{"formula": "Sr2RuAuN", "sg": "P4/mmm", "xc": "DFT (r2SCAN)", "volume [Å³/atom]": 22.0}
{"formula": "RbNdMnTe3", "sg": "Cmcm", "xc": "r2SCAN+rVV10", "volume [Å³/atom]": 35.7}
{"formula": "C4H4N4Cl2", "sg": "P21/c", "xc": "r2SCAN+rVV10", "volume [Å³/atom]": 11.3, "measured": "volume 11.97 Å³/atom (293 K, diffraction)"}
{"formula": "Li3Cr2US6", "sg": "C2/m, monoclinic", "xc": "DFT (r2SCAN)", "volume [Å³/atom]": 17.7}
{"formula": "NaCr(CO3)(PO4)", "sg": "P21", "xc": "r2SCAN+U", "volume [Å³/atom]": 12.7}
{"formula": "VFeNi2", "sg": "P4/mmm", "xc": "DFT (r2SCAN)", "volume [Å³/atom]": 11.3}
{"formula": "BaN2Br2", "sg": "P-3m1, trigonal", "xc": "r2SCAN+rVV10", "volume [Å³/atom]": 32.7}
{"formula": "HfAgZn2", "sg": "Cmcm, orthorhombic", "xc": "DFT (r2SCAN)", "volume [Å³/atom]": 16.7}
{"formula": "CaLaMnNbO6", "sg": "Pc", "xc": "r2SCAN+U", "volume [Å³/atom]": 13.8}
{"formula": "CoNiPt2", "sg": "P4/mmm", "xc": "DFT (r2SCAN)", "volume [Å³/atom]": 13.2}
{"formula": "C20H18N4NiO6", "sg": "P-1", "xc": "r2SCAN+rVV10", "volume [Å³/atom]": 8.8}
{"formula": "Cs2PdAuO4", "sg": "Amm2, orthorhombic", "xc": "DFT (r2SCAN)", "volume [Å³/atom]": 24.4}
{"formula": "La2Ir2In3", "sg": "C2/m, monoclinic", "xc": "DFT (r2SCAN)", "volume [Å³/atom]": 23.5}
{"formula": "Tl2Cu(SeO4)2·6H2O", "sg": "P21/c", "xc": "r2SCAN+U", "volume [Å³/atom]": 11.5}
{"formula": "FeGeS", "sg": "P21/c, monoclinic", "xc": "DFT (r2SCAN)", "volume [Å³/atom]": 14.0}
{"formula": "Ca3Sn4", "sg": "Immm", "xc": "DFT (r2SCAN)", "volume [Å³/atom]": 30.6}
{"formula": "Mg3ZrRh4", "sg": "R-3m, rhombohedral", "xc": "DFT (r2SCAN)", "volume [Å³/atom]": 15.5}
{"formula": "Y3AsTe3", "sg": "P63/m, hexagonal", "xc": "r2SCAN+rVV10", "volume [Å³/atom]": 36.4}
{"formula": "TlCoAsCl6", "sg": "P312, trigonal", "xc": "r2SCAN+U+rVV10", "volume [Å³/atom]": 27.6}
{"formula": "KLiNpBr5", "sg": "C2/c, monoclinic", "xc": "r2SCAN+rVV10", "volume [Å³/atom]": 34.0}
{"formula": "Ca3Au7Sn2Ge2", "sg": "Imm2, orthorhombic", "xc": "DFT (r2SCAN)", "volume [Å³/atom]": 21.1}
{"formula": "Mg5Cu", "sg": "P4/mmm, tetragonal", "xc": "DFT (r2SCAN)", "volume [Å³/atom]": 20.1}
{"formula": "Li3ScCd4", "sg": "P4/mmm", "xc": "DFT (r2SCAN)", "volume [Å³/atom]": 18.8}
{"formula": "Tl2SnCl2F4", "sg": "C2/m", "xc": "r2SCAN+rVV10", "volume [Å³/atom]": 20.3}
{"formula": "SrRu2Ga2B", "sg": "P4/mmm, tetragonal", "xc": "DFT (r2SCAN)", "volume [Å³/atom]": 16.7}
{"formula": "Tl2PbTcCl8", "sg": "P-1, triclinic", "xc": "r2SCAN+rVV10", "volume [Å³/atom]": 27.9}
{"formula": "NiPS3", "sg": "R-3, rhombohedral", "xc": "r2SCAN+rVV10", "volume [Å³/atom]": 18.5}
{"formula": "LaCu5", "sg": "F-43m", "xc": "DFT (r2SCAN)", "volume [Å³/atom]": 15.2}
{"formula": "Hf2CP", "sg": "R-3m, rhombohedral", "xc": "DFT (r2SCAN)", "volume [Å³/atom]": 15.1}
{"formula": "LaRuGe", "sg": "I4/mmm, tetragonal", "xc": "DFT (r2SCAN)", "volume [Å³/atom]": 22.4}
{"formula": "ZrAu6Ga", "sg": "C2/m", "xc": "DFT (r2SCAN)", "volume [Å³/atom]": 17.7}
{"formula": "LaPtAs", "sg": "I41md", "xc": "DFT (r2SCAN)", "volume [Å³/atom]": 22.7}